Calculated properties

crystal	symmetry	system	theory	remark	result	measured
LiNbO3-type ZnSnO3	R3c	-	PET-MAD-S 1.6 (machine-learned potential)	-	Voigt–Reuss–Hill shear modulus 83.60 GPa; polycrystalline Young's modulus (Hill) 218.5 GPa; C11 328.6 GPa; C12 150.0 GPa; C13 122.2 GPa; C33 266.9 GPa	-
Mo5S3Se7	Cm	-	rVV10	-	minimum optical phonon frequency ω_min at the Γ point (imaginary modes negative) 56.04 cm^-1	-
Hf2TiGe2	P4/mbm	-	r2SCAN	-	cell volume per atom 17.9 Å3/atom	-
pyrite-type GeN2	-	point defect Cd_Ge, 1 in every 8 substituted	r2SCAN	-	substitution energy E_sub 3.72 eV	-
GaAl3BAs5(11-20) slab	R3m	d_slab = 5.8 Å	MS-PBEl	doubtful: it includes the strain energy of another functional's geometry	surface energy 0.60 J m⁻²	-
Ag2SnSe3	Fdd2	-	MACE-MPA-0 (machine-learned potential)	-	minimum optical phonon frequency ω_min at the Γ point (imaginary modes negative) 20.37 cm^-1	-
ordered Mg0.75Zn0.25Ga	P-1	point defect O_i^{0}, 32-atom host supercell	r2SCAN	-	DOS within ~0.4 eV of EF 0.306 states/eV per atom	-
TiSe2	R-3m	freestanding sheet, thickness 1 layer	HISS+SOC	doubtful	calculated minimum vertical band gap 0.672 eV	TiSe2 (P-3c1): band gap = 0.11 eV (film, 2 layers, 10 K, ARPES)
SrMgLaIn(110) slab	P4mm	d_slab = 8.4 Å	PBEsol	-	DOS within ~0.2 eV of EF 0.902 states/eV per atom	-
La4Co2Sn5	C2/m	-	HSE06	-	cell volume per atom 25.8 Å3/atom	-
cubic MgO2(110) slab	-	d_slab = 5.1 Å	HISS	-	calculated band gap Eg 4.69 eV	MgO2 (Pa-3): optical gap = 4.41 eV (nanostructure, UV-Vis absorption)
K2PdF3Cl	Amm2	-	CAM-B3LYP	-	calculated widest gap in the density of states around EF 6.650 eV; calculated highest occupied to lowest unoccupied eigenvalue gap 6.650 eV	-
ordered Ca3Sn0.25Si0.75O	Im-3m	-	MACE-MPA-0 (machine-learned potential)	doubtful: the cell and its end members may not have kept one structure	ΔE_mix vs. Pm-3m Ca3SnO and Pm-3m Ca3SiO 0.914 meV atom⁻¹	-
NiV2O6	Amm2	point defect W_V (7-fold site), 1 in every 8 substituted	PBEsol	-	net spin magnetic moment per cell 7 μ_B; maximum local spin moment 1.455 μ_B	-
In6AlGaPtO8	F-43m	-	PBEsol	-	conduction-band effective mass 0.13 m0	-
Ir7Al	Fm-3m	point defect V_Ir^{0} (next to 12 Ir), 32-site supercell, μ_Al at the Al-rich limit	revTPSS	doubtful: it includes the strain energy of another functional's geometry	ΔEf 2.87 eV	-
Y4CoCuS2	Pm	-	PBEsol	-	DOS within ~0.4 eV of EF 0.655 states/eV per atom; ΔE_mix vs. Cmcm Y2CuS and Cmcm Y2CoS 12.12 meV atom⁻¹	-
NdNi2Ge2	I4/mmm	-	HSE12	-	magnetic moment per atom 0.92 μB per atom	-
alpha-cristobalite GeO2(101) slab	-	d_slab = 8.2 Å	MACE-MPA-0 (machine-learned potential)	-	surface energy 0.61 J m⁻²	-
IrPt2CuAl8	C222	point defect V_Al^{0} (next to 11 Al, 1 Cu, 1 Ir and 2 Pt), vs. pure elements, 36 atoms/cell	r2SCAN	-	ΔEf 1.26 eV	-
ZrPd2Si2	Cmc21	(010) surface, 16.8 Å film	r2SCAN+D3(BJ)-ATM+SOC	-	DOS within ~0.2 eV of EF 0.458 states/eV per atom	-
stannite-type Cu2CdGeTe4	-	point defect Ni_Cd, 1 in every 4 substituted	r2SCAN	-	substitution energy E_sub 1.06 eV	-
BaLaNiRuO6(100) slab	I-4	d_slab = 8.3 Å	r2SCAN	-	electron affinity χ 4.56 eV	-
Ag3O	P-31m	point defect V_Ag^{0}, 24-atom host supercell	HSE06	-	DOS within ~0.4 eV of EF 0.341 states/eV per atom	-